DFT results

formula	space group	method	result	experiment
SrCa2Tl	I-4	r²SCAN+rVV10	theoretical band gap 0.0 eV	-
orthorhombic Cu3PS4 (copper thiophosphate)	#31	DFT-HSE06	theoretical least direct gap 2.34 eV	-
cubic lithium thallium aluminum fluoride LiTl2AlF6	#225	DFT-r2SCAN	volume 13 Å³ per atom	-
triclinic ordered Hf2Ta0.5Nb1.5O9	#1	HSE06 with spin-orbit coupling	theoretical band gap 4.0 eV	-
zircon-type yttrium chromate(V)	-	r²SCAN+U fit to orders, Monte Carlo	Curie temperature by the fit to orders 42 K	Curie temperature 9.2 K (by magnetic susceptibility)
vacancy-ordered double perovskite Cs2PdBr6	Fm-3m	DFT-r2SCAN	volume 35 Å³ per atom	-
monoclinic calcium cobalt niobium oxide Ca2CoNbO6	#14	DFT-r2SCAN	net moment 0.0 μB per atom	-
orthorhombic MnF3 (manganese(III) fluoride)	#62	r²SCAN+U	density 3.55 g/cm³; energy above competing phases -79 meV/atom	MnF3 (triclinic, distorted rhombohedral, P-1): density 3.66 g/cm³ (powder, X-ray diffraction)
monoclinic potassium strontium cobalt fluoride KSrCoF6	#8	r²SCAN+U	volume 13 Å³ per atom	-
hexagonal TcPt intermetallic	#187	DFT-r2SCAN	energy of formation -0.1 eV per atom	-
orthorhombic scandium ruthenium boride Sc2Ru5B4	#55	DFT-r2SCAN	density 8.36 g/cm³; energy above competing phases -120 meV/atom; cohesive energy 6.53 eV/atom; states at Fermi level 0.25 per eV per atom	-
orthorhombic titanium molybdenum hydride TiMo2H6	#71	DFT-r2SCAN	net moment 0.0 μB per atom	-
tetragonal Co2FeSb3O12	#109	r²SCAN+U	density 6.19 g/cm³; energy above competing phases 21 meV/atom	-
tetragonal V5B2As	#140	DFT-r2SCAN	net moment 0.0 μB per atom	-
trigonal CrVAsO6	#149	DFT-r2SCAN	energy of formation -2.0 eV per atom	-
monoclinic lithium nickel indium oxide Li3Ni2In3O8	#5	r²SCAN+U	density 6.14 g/cm³; energy above competing phases 29 meV/atom	-